{"compound": "3C-carborundum (110) surface", "space_group": "#216", "system": "H-passivated thin film, t = 4.6 Å", "method": "DFT (PBEsol)", "electron affinity χ [eV]": 2.51}
{"compound": "Mg4LaSi3", "space_group": "#123", "system": "V_{Si}[0] (9-fold site), 32-atom simulation cell", "method": "DFT (PBEsol)", "density of electronic states g(E) within roughly 0.4 eV on either side of the Fermi level [states/eV per atom]": 0.351}
{"compound": "TiHf3S8", "space_group": "#164", "system": "2D sheet, number of layers: 2", "method": "DFT (r2SCAN)", "valence band maximum below the vacuum level [eV]": 6.49}
{"compound": "Ta (elemental tantalum)", "space_group": "#229", "system": "(001) face, d_slab = 11.5 Å", "experiment": "bulk Ta (Im-3m): band gap = 0 eV (a metal, no gap)", "method": "DFT (PBE)", "calculated energy band gap [eV]": 0.00}
{"compound": "NiCo2Ir (100) surface", "space_group": "#11", "system": "d_slab = 10.3 Å", "method": "DFT (PBE)", "⟨dNN⟩ [Å]": 2.439, "film thickness measured between the outermost atomic centers [Å]": 8.844, "minimum nearest-neighbour distance [Å]": 2.328}
{"compound": "Zn3CdMg2O6", "space_group": "#157", "method": "SevenNet-0 (machine-learned potential)", "Hill-averaged shear modulus GH [GPa]": 37.96, "Young's modulus (Voigt–Reuss–Hill average) [GPa]": 102.9, "largest normal-mode wavenumber at the simulation cell's Brillouin-zone center [cm⁻¹]": 561.3, "excess enthalpy over a mechanical mixture of P3m1 CdZnO2 and P3m1 MgZnO2 [meV per atom]": -8.532, "νH": 0.356, "polycrystalline longitudinal sound velocity [km s⁻¹]": 5.936}
{"compound": "Ba2YRuO6 (barium yttrium ruthenium oxide)", "space_group": "#225", "system": "Hf_{Y}, sublattice concentration 1/4", "method": "DFT (PBEsol)", "remark": "doubtful", "substitution energy [eV]": -0.75}
{"compound": "Mo3NbSe8", "space_group": "#25", "method": "r²SCAN+D3(BJ)", "remark": "doubtful", "density of electronic states g(E) within roughly 0.4 eV on either side of the Fermi level [states/eV per atom]": 0.256}
{"compound": "ZrP2 (zirconium diphosphide)", "space_group": "#62", "system": "(010) face, d_slab = 3.5 Å", "method": "r²SCAN+rVV10", "calculated energy band gap [eV]": 0.00}
{"compound": "BiGaRu2 (001) surface", "space_group": "#4", "system": "d_slab = 10.1 Å", "method": "DFT (PBE)", "work function Φ [eV]": 4.03}
{"compound": "Sn2PtS3Se3", "space_group": "Cm", "system": "sheet, 2 layers", "method": "optB88-vdW", "remark": "doubtful", "valence band maximum below the vacuum level [eV]": 5.94}
{"compound": "β-trisilicon tetranitride", "experiment": "volume = 10.39 Å³/atom (200 K, diffraction)", "method": "PET-MAD-S 1.6 (machine-learned potential)", "average volume per atom [Å^3/atom]": 10.4}
{"compound": "GaBP2 (11-20) surface", "space_group": "#160", "system": "d_slab = 5.2 Å", "method": "HSE06@PBE", "electron affinity χ [eV]": 3.64}
{"compound": "Al2Cu2AgNi (110) surface", "space_group": "#99", "system": "d_slab = 4.3 Å", "method": "SevenNet-0 (machine-learned potential)", "E_surf [J m-2]": 1.14}
{"compound": "body-centered cubic columbium (001) surface", "system": "d_slab = 19.6 Å", "experiment": "Nb (Im-3m): mean surface energy = 2.1 J/m² (high temperature, printed temperature unit doubtful)", "method": "DFT (PBEsol)", "E_surf [J m-2]": 2.58}
{"compound": "InGaTe2", "space_group": "P-6m2", "method": "rSCAN", "hole effective mass mh* harmonically averaged over directions [mₑ]": 0.229}
{"compound": "D022 Ni3V (100) surface", "system": "d_slab = 7.0 Å", "method": "DFT (r2SCAN)", "work function Φ [eV]": 4.79}
{"compound": "MoWS3Se", "space_group": "#8", "system": "2D sheet, number of layers: 2", "method": "HSE06@PBE", "calculated energy band gap [eV]": 1.65}
{"compound": "AlGaO3 (11-20) surface", "space_group": "#148", "system": "d_slab = 9.9 Å", "method": "DFT (PBE)", "valence band maximum below the vacuum level [eV]": 7.05}
{"compound": "SeS (selenium monosulfide)", "space_group": "#123", "method": "AM05", "remark": "doubtful: the cell and its end members may not have kept one structure", "enthalpy of mixing ΔH_mix with respect to pure Pm-3m sulfur and Pm-3m selenium [meV per atom]": 15.79}
{"compound": "wolframite-type scandium orthotantalate (010) surface", "system": "d_slab = 17.0 Å", "method": "r²SCAN+D3(BJ)", "valence band maximum below the vacuum level [eV]": 7.32}
{"compound": "CoAl (cobalt monoaluminide)", "system": "(110)-cut slab, approximately 8 Å thick", "method": "RPBE", "work function Φ [eV]": 4.75}
{"compound": "InCuF4 (100) surface", "space_group": "#12", "system": "d_slab = 3.4 Å", "method": "PET-MAD-S 1.6 (machine-learned potential)", "E_surf [J m-2]": 1.06}
{"compound": "Sn2AuNi (11-20) surface", "space_group": "#164", "system": "d_slab = 6.3 Å", "method": "DFT (PBE)", "⟨dNN⟩ [Å]": 2.606, "film thickness measured between the outermost atomic centers [Å]": 4.137, "minimum nearest-neighbour distance [Å]": 2.555}
{"compound": "LiNa3C4", "space_group": "#25", "method": "DFT (PBE)", "average distance from Na to its 7 nearest neighbors [Å]": 2.681}
{"compound": "monoclinic lanthanum orthotantalate (001) surface", "space_group": "#14", "system": "d_slab = 3.8 Å", "method": "DFT (PBE)", "electron affinity χ [eV]": 1.63}
{"compound": "Fe", "space_group": "Fm-3m", "experiment": "Fe (Im-3m): volume = 11.64 Å³/atom (10 K, diffraction)", "method": "DFT (LDA)", "remark": "doubtful", "average volume per atom [Å^3/atom]": 9.6}
{"compound": "GeSi7", "space_group": "#160", "system": "V_{Si}[0] (site 3 of 7), 32-atom simulation cell", "method": "DFT (r2SCAN)", "calculated energy gap between occupied and unoccupied states [eV]": 0.000}
{"compound": "MgSn2O3", "space_group": "Cmc21", "system": "sheet, 1 layer", "method": "SevenNet-l3i5+D3(BJ) (machine-learned potential)", "cleavage energy Ecl [J m-2]": 0.36}
{"compound": "Ge2SiC", "space_group": "#156", "system": "V_{C}[0], 36-atom simulation cell", "method": "DFT (r2SCAN)", "density of electronic states g(E) within roughly 0.4 eV on either side of the Fermi level [states/eV per atom]": 0.143}
{"compound": "MnP-type CrP", "space_group": "Pnma", "system": "(010) surface, 9.1 Å film", "method": "DFT (r2SCAN)", "remark": "doubtful", "work function Φ [eV]": 4.57}
{"compound": "BiSrS2F", "space_group": "#129", "experiment": "optical gap = 1.07 eV (at an unstated temperature, by optical absorption, on a powder)", "method": "r²SCAN+D3(BJ)", "calculated energy band gap [eV]": 1.02}